Calculated properties

With DFT (r2SCAN), we obtain for SrTiO3 (Pm-3m) (at 20 GPa) a calculated band gap of 2.60 eV. When SrTiO3 (Pm-3m) at ambient pressure is measured, the band gap is 3.2 eV (powder, photoelectrochemical photocurrent spectrum).

Calculations on LiAg3Ir2O6 (C2/m) (-3% uniaxial strain along [010]) with DFT (r2SCAN) yield a net magnetic moment μ of 0.17 Bohr magnetons per atom.